DFT results

HSE06 predicts that a tetragonal CeC2(1 1 0) slab (film 15.7 angstroms in thickness) has a calculated band-gap energy of 0.0 eV. As measured, bulk CeC2 (CaC2 type, I4/mmm) has a band gap of 0 eV (metallic, no gap). HSE06 gives a LaNi2In(11-20) slab [P6_3/mmc] (film 11.0 angstroms in thickness) a calculated band-gap energy of 0.0 eV. r2SCAN0 gives KRbSe2O8F2 [P1] a calculated band-gap energy of 6.5 eV. HSE06 predicts that a Cu11Al(10-10) slab [P-62m] (film 3.8 angstroms in thickness) has a calculated band-gap energy of 0.0 eV. v2-sregTM predicts that the (100) surface of MgSnP [P4/nmm] (17.5 Å film) has a calculated band-gap energy of 0.0 eV. r2SCAN+SOC gives the (100) surface of ZrNb2C2 [Immm] (9.7 Å film) a calculated band-gap energy of 0.0 eV. HSE06 gives the (11-20) surface of Cd4SnS4Se [R3m] (3.9 Å film) a calculated band-gap energy of 3.0 eV. HSE06 predicts that the (100) surface of Ti4Mo [P21/m] (8.9 Å film) has a calculated band-gap energy of 0.0 eV. LDA gives a Ti3GeC(1 1 0) slab [Cmcm] (film 6.0 angstroms in thickness) a calculated band-gap energy of 0.0 eV. HSE06 predicts that a Cu3Sn(1 1 1) slab [Pm-3m] (film 4.4 angstroms in thickness) has a calculated band-gap energy of 0.0 eV. In experiments on bulk Cu3Sn (Cmcm), the band gap is 0 eV (metallic, no gap). LDA predicts that Pt4NiCu4 [I4/mmm] has a calculated band-gap energy of 0.0 eV. HSE12s gives MgLa2Al [Fm-3m] a calculated band-gap energy of 0.0 eV. HSE06 gives a Nb6WPt(1 0 0) slab [I4/mmm] (film 4.6 angstroms in thickness) a calculated band-gap energy of 0.0 eV. HSE06 predicts that the (100) surface of MnFe7 [I4/mmm] (3.9 Å film) has a calculated band-gap energy of 0.0 eV. HSE06+D3(BJ) gives Nb3VTe8 [R-3m] (remark: not the ground state) a calculated band-gap energy of 0.0 eV. HSE06 gives Sc4SbP2S [Cmmm] a calculated band-gap energy of 0.0 eV. PBEsol predicts that a Cd4HgSeTe4(0 1 0) slab [Imm2] (film 11.4 angstroms in thickness) has a calculated band-gap energy of 0.8 eV. r2SCAN predicts that Pt3SO3 [R-3c] has a calculated band-gap energy of 0.0 eV. HSE06 predicts that half-Heusler HfIrAs [F-43m] has a calculated band-gap energy of 0.3 eV. HSE06 gives the (110) surface of AgCuAu2Sn2 [Cmme] (10.6 Å film) a calculated band-gap energy of 0.0 eV. HSE06 gives a (010) film of VMo2 (about 11 Å thick ({110} on the underlying cubic axes), with Cr for the outermost V) a calculated band-gap energy of 0.0 eV. HSE06 predicts that NbSe4 [P4/mcc] has a calculated band-gap energy of 0.0 eV. PBEsol predicts that a Gd2B3C2(1 0 0) slab [Cmmm] (film 8.5 angstroms in thickness) has a calculated band-gap energy of 0.0 eV. PBEsol gives a BaMgGa3(1 0 0) slab [I-4m2] (film 9.0 angstroms in thickness) a calculated band-gap energy of 0.0 eV.